Relaxed structures from a DFT study of interstitial Mn in Y2O3 (Ia-3)

They can include metastable forms and reference structures, such as a clean host or a free molecule. Learned potentials proposed many of the starting structures, and made any amorphous part.

A periodic cell (MnO48Y32, net moment 3 μB), relaxed in DD-RSH-CAM with forces of up to 0.17 eV/Å left:
81
Lattice="0 0 -10.6087 0 10.6087 0 10.6087 0 0" pbc="T T T"
Y 7.922 2.376 -10.573
Y 7.943 7.435 -10.605
Y 0.266 0.046 -10.52
Y 5.309 10.584 -10.542
O 6.769 3.959 -9.567
O 1.489 6.655 -9.558
O 3.792 1.381 -9.547
O 9.306 9.24 -9.548
O 9.562 1.464 -9.236
O 1.051 3.783 -9.221
O 6.303 6.701 -9.222
O 4.224 9.12 -9.223
O 6.665 1.197 -9.055
O 3.897 4.265 -9.14
O 9.213 6.326 -9.13
O 1.45 9.527 -9.079
Y 5.269 2.685 -8.282
Y 0.024 7.929 -8.308
Y 8.245 10.587 -7.953
Y 3.013 0.002 -7.935
Y 2.298 5.292 -7.941
Y 7.579 5.296 -7.94
Y 5.338 7.982 -7.654
Y 10.588 2.65 -7.598
O 1.374 1.055 -6.806
O 9.212 4.266 -6.778
O 3.911 6.354 -6.797
O 4.226 1.503 -6.679
O 6.332 3.84 -6.684
O 1.039 6.777 -6.678
O 9.545 9.102 -6.722
O 6.669 9.583 -6.748
O 6.779 6.691 -6.365
O 3.804 9.225 -6.354
O 9.111 1.389 -6.347
O 1.461 3.923 -6.336
Y 5.254 0.002 -5.341
Y 2.626 2.311 -5.298
Y 7.945 3.019 -5.328
Y 5.282 5.321 -5.314
Y 10.603 5.324 -5.278
Y 2.629 7.607 -5.297
Y 7.952 8.294 -5.34
Y 10.608 10.597 -5.344
O 6.735 1.413 -4.333
O 3.802 3.927 -4.26
O 9.103 6.699 -4.236
O 1.455 9.221 -4.247
O 6.315 9.129 -3.977
O 1.028 1.471 -3.924
O 9.557 3.803 -3.914
O 4.233 6.787 -3.93
O 9.191 9.61 -3.935
O 3.91 1.054 -3.823
O 6.673 4.257 -3.829
O 1.353 6.369 -3.798
Y 5.288 2.661 -3.005
Y 7.549 0.016 -2.878
Y 10.512 8.027 -2.911
Y 2.969 5.308 -2.668
Y 8.313 5.276 -2.664
Y 2.326 10.582 -2.675
Y 10.596 2.618 -2.299
Y 5.284 7.953 -2.334
O 1.373 4.219 -1.498
O 6.687 6.33 -1.48
O 3.932 9.54 -1.483
O 9.182 0.948 -1.4
O 6.386 1.478 -1.395
O 4.243 3.812 -1.395
O 9.595 6.654 -1.386
O 1.129 9.135 -1.351
O 6.717 9.25 -1.205
O 1.529 1.396 -1.083
O 9.133 3.876 -1.052
O 3.817 6.67 -1.071
Mn 8.259 10.064 -0.34
Y 2.67 3.007 -0.002
Y 0.023 5.262 -0.003
Y 5.271 5.289 -0.007
Y 2.689 8.266 -0.002

A periodic cell (MnO48Y32, charge +1, net moment 4 μB), relaxed in HSE06 with forces of up to 0.10 eV/Å left:
81
Lattice="0 0 -10.6087 0 10.6087 0 10.6087 0 0" pbc="T T T"
Y 10.565 0.018 -10.582
Y 7.923 2.25 -10.581
Y 5.359 5.232 -10.583
Y 7.91 7.621 -10.573
Y 2.622 8.478 -10.59
Y 5.31 10.599 -10.58
Y 2.664 2.924 -10.548
Y 10.315 5.201 -10.485
O 3.813 1.344 -9.527
O 6.819 3.895 -9.538
O 1.511 6.69 -9.48
O 9.101 9.226 -9.532
O 9.541 1.49 -9.196
O 1.023 3.803 -9.196
O 6.326 6.755 -9.205
O 4.263 9.127 -9.197
O 6.678 1.009 -9.092
O 3.945 4.207 -9.053
O 1.362 9.585 -9.096
O 9.183 6.369 -9.036
Y 5.314 2.612 -8.254
Y 10.596 7.97 -8.26
Y 2.315 5.246 -7.862
Y 7.583 5.279 -7.904
Y 3.006 10.589 -7.906
Y 8.294 10.591 -7.91
Y 10.597 2.61 -7.564
Y 5.298 7.939 -7.59
O 1.375 1.003 -6.755
O 9.219 4.229 -6.782
O 3.927 6.326 -6.766
O 6.685 9.535 -6.76
O 4.262 1.451 -6.658
O 6.359 3.783 -6.655
O 1.036 6.772 -6.674
O 9.564 9.096 -6.648
O 9.118 1.347 -6.304
O 1.477 3.886 -6.305
O 6.799 6.664 -6.32
O 3.813 9.201 -6.323
Y 2.643 2.248 -5.297
Y 7.96 2.964 -5.273
Y 5.337 5.28 -5.314
Y 10.579 5.287 -5.296
Y 2.636 7.599 -5.304
Y 7.965 8.279 -5.258
Y 5.306 10.573 -5.275
Y 10.597 10.567 -5.251
O 3.844 3.869 -4.322
O 6.796 1.345 -4.231
O 9.125 6.66 -4.215
O 1.492 9.192 -4.213
O 1.028 1.481 -3.889
O 9.553 3.801 -3.894
O 1.394 6.289 -3.86
O 4.265 6.759 -3.911
O 6.344 9.086 -3.889
O 3.913 1.017 -3.797
O 6.671 4.231 -3.793
O 9.237 9.515 -3.758
Y 5.306 2.605 -2.988
Y 3.043 5.236 -2.854
Y 0.036 7.884 -2.907
Y 8.265 5.298 -2.651
Y 2.278 0.011 -2.641
Y 7.614 10.575 -2.633
Y 10.592 2.648 -2.281
Y 5.298 7.95 -2.283
O 9.217 1.049 -1.477
O 6.648 6.333 -1.468
O 3.904 9.568 -1.465
O 6.334 1.464 -1.359
O 4.227 3.797 -1.386
O 1.378 4.328 -1.408
O 1.006 9.194 -1.353
O 9.486 6.745 -1.307
O 1.468 1.403 -1.02
O 9.048 3.881 -1.04
O 3.827 6.684 -0.987
O 6.772 9.212 -1.021
Mn 2.258 5.761 -0.369

A periodic cell (MnO48Y32, net moment 3 μB), relaxed in HSE06:
81
Lattice="0 0 -10.6087 0 10.6087 0 10.6087 0 0" pbc="T T T"
Y 7.921 2.308 -10.568
Y 7.926 7.438 -10.58
Y 0.253 0.082 -10.504
Y 5.342 10.589 -10.539
O 3.789 1.383 -9.556
O 6.774 3.947 -9.572
O 1.49 6.655 -9.566
O 9.33 9.248 -9.549
O 9.587 1.493 -9.216
O 1.048 3.784 -9.224
O 6.293 6.704 -9.22
O 4.242 9.115 -9.229
O 3.895 4.281 -9.142
O 9.221 6.321 -9.115
O 1.457 9.527 -9.075
O 6.638 1.195 -9.005
Y 5.257 2.699 -8.276
Y 0.029 7.932 -8.299
Y 8.24 10.593 -7.965
Y 3.018 0.003 -7.939
Y 2.299 5.296 -7.947
Y 7.585 5.29 -7.944
Y 5.337 7.977 -7.652
Y 10.591 2.653 -7.59
O 1.37 1.045 -6.809
O 9.219 4.268 -6.785
O 3.917 6.356 -6.804
O 6.668 9.577 -6.763
O 4.221 1.514 -6.675
O 6.329 3.84 -6.68
O 1.04 6.78 -6.674
O 9.551 9.102 -6.708
O 6.785 6.685 -6.358
O 3.804 9.223 -6.357
O 9.101 1.38 -6.337
O 1.473 3.929 -6.334
Y 5.258 0.005 -5.347
Y 2.621 2.308 -5.296
Y 7.945 3.025 -5.328
Y 5.285 5.32 -5.311
Y 10.6 5.314 -5.285
Y 2.637 7.612 -5.309
Y 7.95 8.287 -5.334
Y 10.606 10.594 -5.335
O 6.731 1.425 -4.346
O 3.789 3.935 -4.27
O 1.471 9.219 -4.253
O 9.106 6.687 -4.243
O 6.315 9.13 -3.992
O 1.018 1.473 -3.925
O 9.561 3.792 -3.918
O 4.236 6.796 -3.939
O 9.204 9.582 -3.872
O 3.908 1.048 -3.822
O 6.669 4.267 -3.82
O 1.349 6.374 -3.797
Y 5.278 2.665 -3.01
Y 7.551 0.054 -2.864
Y 10.561 7.99 -2.948
Y 2.968 5.309 -2.668
Y 8.308 5.276 -2.66
Y 2.323 10.587 -2.67
Y 10.593 2.62 -2.3
Y 5.285 7.959 -2.345
O 1.36 4.231 -1.513
O 6.676 6.333 -1.496
O 3.934 9.551 -1.482
O 9.202 0.881 -1.414
O 6.359 1.506 -1.412
O 4.237 3.816 -1.403
O 9.582 6.709 -1.38
O 1.084 9.138 -1.347
O 6.757 9.258 -1.256
O 1.538 1.407 -1.085
O 3.811 6.672 -1.076
O 9.12 3.868 -1.049
Mn 8.231 9.974 -0.293
Y 2.67 3.015 -0.008
Y 0.012 5.264 -0.003
Y 5.276 5.284 -0.017
Y 2.686 8.27 -0.003

A periodic cell (MnO48Y32, charge +2, net moment 5 μB), relaxed in HSE06:
81
Lattice="0 0 -10.6087 0 10.6087 0 10.6087 0 0" pbc="T T T"
Y 8.005 2.299 -10.587
Y 2.623 3.018 -10.587
Y 0.023 5.325 -10.589
Y 5.304 5.352 -10.59
Y 7.986 7.621 -10.597
Y 2.643 8.306 -10.598
Y 5.325 10.574 -10.589
Y 10.607 10.603 -10.588
O 3.833 1.386 -9.576
O 6.796 3.932 -9.576
O 1.51 6.691 -9.535
O 9.119 9.236 -9.535
O 9.573 1.489 -9.202
O 1.056 3.829 -9.202
O 6.365 6.805 -9.227
O 4.263 9.121 -9.227
O 6.7 1.041 -9.129
O 3.929 4.277 -9.129
O 9.24 6.351 -9.105
O 1.389 9.575 -9.105
Y 5.314 2.659 -8.459
Y 0.01 7.963 -8.294
Y 7.639 5.321 -7.977
Y 2.99 10.606 -7.977
Y 8.299 0.005 -7.929
Y 2.33 5.312 -7.929
Y 0.011 2.659 -7.616
Y 5.315 7.963 -7.636
O 1.394 1.05 -6.775
O 9.235 4.268 -6.776
O 3.967 6.365 -6.757
O 6.662 9.561 -6.757
O 4.278 1.516 -6.676
O 6.351 3.801 -6.677
O 1.06 6.806 -6.672
O 9.569 9.121 -6.672
O 6.849 6.703 -6.368
O 3.78 9.223 -6.369
O 9.151 1.386 -6.313
O 1.478 3.932 -6.313
Mn 5.315 2.658 -5.485
Y 2.482 2.283 -5.256
Y 8.147 3.035 -5.255
Y 0.018 5.352 -5.292
Y 2.63 7.616 -5.299
Y 8 8.31 -5.299
Y 0.002 10.575 -5.292
Y 5.39 5.517 -5.229
Y 5.238 10.409 -5.229
O 6.652 1.463 -4.402
O 3.977 3.855 -4.402
O 9.124 6.692 -4.237
O 1.505 9.234 -4.238
O 0.996 1.474 -3.886
O 9.634 3.844 -3.886
O 4.262 6.83 -3.893
O 6.368 9.096 -3.893
O 3.918 1.086 -3.79
O 6.711 4.232 -3.79
O 1.401 6.352 -3.8
O 9.228 9.573 -3.799
Y 0.01 7.963 -2.972
Y 5.315 2.659 -2.79
Y 2.303 0 -2.612
Y 3.004 5.329 -2.633
Y 8.326 5.317 -2.612
Y 7.626 10.597 -2.633
Y 0.01 2.659 -2.251
Y 5.314 7.963 -2.253
O 9.225 1.041 -1.48
O 1.404 4.276 -1.48
O 6.689 6.353 -1.477
O 3.94 9.573 -1.477
O 6.391 1.467 -1.36
O 4.237 3.851 -1.36
O 9.58 6.801 -1.36
O 1.048 9.125 -1.36
O 3.801 6.688 -1.051
O 6.828 9.239 -1.051
O 1.489 1.389 -1.016
O 9.14 3.929 -1.015

A periodic cell (MnO48Y32, charge +1, net moment 4 μB), relaxed in DD-RSH-CAM with forces of up to 0.15 eV/Å left:
81
Lattice="0 0 -10.6087 0 10.6087 0 10.6087 0 0" pbc="T T T"
Y 7.936 2.264 -10.58
Y 2.64 2.829 -10.576
Y 10.402 5.276 -10.578
Y 7.929 7.631 -10.575
Y 5.312 10.586 -10.573
Y 10.553 10.605 -10.586
O 3.83 1.358 -9.513
O 6.805 3.884 -9.512
O 9.102 9.22 -9.522
O 1.571 6.682 -9.404
O 9.533 1.477 -9.2
O 1.059 3.817 -9.211
O 3.849 4.335 -9.224
O 6.368 6.748 -9.206
O 4.256 9.135 -9.195
O 6.667 1.041 -9.086
O 9.219 6.364 -9.073
O 1.36 9.572 -9.111
Y 5.3 2.636 -8.279
Y 10.604 7.961 -8.254
Y 7.604 5.29 -7.907
Y 3.001 10.578 -7.91
Y 8.286 10.591 -7.912
Y 2.289 5.251 -7.795
Y 10.591 2.616 -7.583
Y 5.293 7.933 -7.598
O 1.37 1.01 -6.759
O 9.203 4.216 -6.775
O 6.677 9.53 -6.762
O 4.251 1.463 -6.677
O 6.329 3.805 -6.67
O 3.92 6.32 -6.739
O 1.025 6.765 -6.653
O 9.553 9.104 -6.657
O 9.116 1.353 -6.316
O 1.443 3.868 -6.295
O 6.787 6.666 -6.323
O 3.813 9.197 -6.329
Y 2.633 2.246 -5.293
Y 7.941 2.964 -5.282
Y 5.327 5.289 -5.294
Y 10.556 5.282 -5.295
Y 2.632 7.601 -5.293
Y 7.957 8.287 -5.258
Y 5.3 10.579 -5.285
Y 10.583 10.568 -5.256
O 3.812 3.888 -4.301
O 6.771 1.356 -4.233
O 9.118 6.661 -4.224
O 1.477 9.184 -4.22
O 1.024 1.468 -3.888
O 9.538 3.793 -3.895
O 1.371 6.273 -3.89
O 4.233 6.763 -3.876
O 6.335 9.104 -3.889
O 3.904 1.025 -3.809
O 6.664 4.227 -3.801
O 9.217 9.529 -3.776
Y 5.286 2.617 -2.988
Y 0.05 7.871 -2.908
Y 2.983 5.259 -2.825
Y 8.271 5.295 -2.665
Y 2.27 10.598 -2.656
Y 7.601 10.588 -2.64
Y 10.583 2.632 -2.279
Y 5.298 7.954 -2.27
O 9.202 1.058 -1.468
O 6.685 6.351 -1.493
O 3.895 9.568 -1.461
O 6.323 1.479 -1.353
O 4.2 3.824 -1.384
O 1.431 4.249 -1.365
O 0.987 9.21 -1.367
O 9.462 6.763 -1.342
O 1.447 1.36 -1.035
O 9.081 3.905 -1.036
O 6.77 9.222 -1.022
O 3.937 6.7 -0.883
Mn 2.503 5.592 -0.143
Y 5.454 5.24 -0.022
Y 2.597 8.439 -0.013

A periodic cell (MnO48Y32, net moment 3 μB), relaxed in DD-RSH-CAM:
81
Lattice="0 0 -10.6087 0 10.6087 0 10.6087 0 0" pbc="T T T"
Y 0.199 0.009 -10.579
Y 7.933 2.402 -10.588
Y 5.25 10.585 -10.565
O 6.763 3.952 -9.564
O 1.486 6.659 -9.558
O 3.798 1.377 -9.547
O 9.261 9.241 -9.498
O 9.554 1.467 -9.235
O 1.054 3.791 -9.227
O 6.305 6.698 -9.225
O 4.2 9.118 -9.226
O 6.704 1.143 -9.131
O 3.904 4.244 -9.135
O 9.218 6.329 -9.134
O 1.423 9.53 -9.102
Y 5.289 2.665 -8.302
Y 0.021 7.935 -8.299
Y 2.304 5.294 -7.945
Y 7.584 5.299 -7.947
Y 2.996 10.602 -7.939
Y 8.263 10.598 -7.901
Y 5.347 7.995 -7.664
Y 10.591 2.649 -7.608
O 1.376 1.056 -6.804
O 9.217 4.265 -6.784
O 3.918 6.357 -6.803
O 4.235 1.495 -6.689
O 6.336 3.832 -6.695
O 1.045 6.774 -6.68
O 9.555 9.108 -6.703
O 6.678 9.59 -6.732
O 6.785 6.694 -6.37
O 3.81 9.226 -6.358
O 9.121 1.39 -6.338
O 1.47 3.923 -6.345
Y 5.266 0 -5.328
Y 2.635 2.311 -5.301
Y 7.949 3.021 -5.326
Y 0.002 5.317 -5.282
Y 5.288 5.319 -5.32
Y 2.636 7.605 -5.305
Y 7.953 8.292 -5.327
Y 0.012 10.597 -5.334
O 6.754 1.407 -4.318
O 3.813 3.925 -4.269
O 1.469 9.225 -4.251
O 9.109 6.697 -4.243
O 6.327 9.122 -3.963
O 1.035 1.475 -3.923
O 9.561 3.804 -3.917
O 4.237 6.782 -3.934
O 9.207 9.606 -3.922
O 3.916 1.052 -3.826
O 6.683 4.256 -3.832
O 1.361 6.367 -3.802
Y 5.297 2.653 -3.006
Y 10.527 8.018 -2.928
Y 7.582 0.008 -2.835
Y 2.978 5.297 -2.674
Y 8.318 5.288 -2.67
Y 2.327 10.59 -2.677
Y 10.602 2.634 -2.3
Y 5.287 7.946 -2.331
O 1.376 4.216 -1.503
O 6.689 6.331 -1.485
O 3.921 9.538 -1.489
O 9.146 0.987 -1.378
O 6.377 1.481 -1.393
O 4.246 3.808 -1.394
O 9.597 6.667 -1.388
O 1.132 9.125 -1.373
O 6.702 9.251 -1.192
O 1.512 1.384 -1.079
O 9.137 3.9 -1.06
O 3.814 6.667 -1.075
Mn 8.127 10.114 -0.194
Y 2.663 2.999 -0.007
Y 0.023 5.273 -0.005
Y 5.272 5.293 -0.008
Y 7.952 7.445 -0.003
Y 2.674 8.265 -0.004

A periodic cell (MnO48Y32, charge +2, net moment 5 μB), relaxed in DD-RSH-CAM with forces of up to 0.15 eV/Å left:
81
Lattice="0 0 -10.6087 0 10.6087 0 10.6087 0 0" pbc="T T T"
Mn 10.599 2.646 -10.443
O 3.835 1.376 -9.597
O 6.756 3.915 -9.593
O 1.514 6.693 -9.544
O 9.077 9.208 -9.549
O 9.563 1.502 -9.232
O 1.024 3.791 -9.233
O 9.246 6.357 -9.164
O 6.344 6.783 -9.24
O 4.239 9.113 -9.239
O 1.345 9.539 -9.159
O 6.683 1.041 -9.142
O 3.907 4.254 -9.144
Y 5.292 2.646 -8.301
Y 10.595 7.948 -8.278
Y 7.611 5.303 -7.98
Y 2.979 10.603 -7.982
Y 2.307 5.303 -7.939
Y 8.281 10.591 -7.941
Y 5.297 7.952 -7.616
Y 10.6 2.645 -7.45
O 1.379 1.028 -6.777
O 9.209 4.26 -6.779
O 3.909 6.342 -6.804
O 6.679 9.563 -6.801
O 4.249 1.468 -6.713
O 6.343 3.821 -6.714
O 1.046 6.788 -6.691
O 9.548 9.117 -6.69
O 6.783 6.681 -6.378
O 3.801 9.217 -6.382
O 9.121 1.377 -6.342
O 1.464 3.915 -6.337
Y 2.682 2.281 -5.329
Y 7.909 3.009 -5.324
Y 5.302 5.309 -5.325
Y 10.587 5.341 -5.329
Y 2.664 7.604 -5.311
Y 7.928 8.295 -5.32
Y 5.281 10.585 -5.321
Y 10.606 10.565 -5.323
O 6.766 1.381 -4.286
O 3.819 3.909 -4.281
O 9.092 6.679 -4.251
O 1.492 9.222 -4.255
O 1.069 1.449 -3.939
O 9.522 3.846 -3.941
O 4.253 6.778 -3.941
O 6.341 9.118 -3.94
O 3.897 1.033 -3.83
O 6.69 4.262 -3.833
O 1.366 6.339 -3.835
O 9.222 9.556 -3.832
Y 5.297 2.646 -3.053
Y 10.601 7.948 -3.052
Y 3.003 5.306 -2.689
Y 8.285 5.319 -2.675
Y 2.303 10.575 -2.678
Y 7.585 10.6 -2.692
Y 10.595 2.645 -2.522
Y 5.29 7.952 -2.333
O 9.205 1.08 -1.499
O 1.384 4.207 -1.503
O 6.688 6.347 -1.499
O 3.901 9.559 -1.495
O 6.286 1.456 -1.418
O 4.299 3.832 -1.42
O 9.541 6.811 -1.414
O 1.043 9.091 -1.414
O 3.81 6.681 -1.067
O 6.782 9.218 -1.072
O 1.328 1.451 -0.91
O 9.263 3.842 -0.907
Y 0.06 5.506 -0.074
Y 10.534 10.397 -0.07
Y 7.764 2.269 -0.047
Y 2.824 3.023 -0.043
Y 5.305 5.333 -0.015
Y 7.911 7.604 -0.002
Y 2.674 8.296 -0.009
Y 5.288 10.562 -0.01
